Simulation summary

hybrid DFT (HSE06) run on NbAgCu4 in #216 finished: atomic volume = 13.6 Å3/atom
hybrid DFT (HSE06) run on Hf3TaN3 in #160, on the lattice of Hf3ZrN3 finished: density of states N(E) averaged over approximately E_F ± 0.2 eV = 0.251 states/eV per atom
hybrid DFT (HSE06) run on Mn2Fe4Al3Sn3 in #44 finished: calculated band gap = 0.00 eV
GFN1-xTB (tight binding) run on SiGe in #166, +3% biaxial strain in the (11-20) plane, other dimensions held (remark: without LO-TO splitting) finished: ω_max(Γ) = 387 cm⁻¹ [expt.: Si0.5Ge0.5 (diamond-type random alloy, Fd-3m): highest zone-centre phonon 490 cm⁻¹ (film, 300 K, Raman scattering)]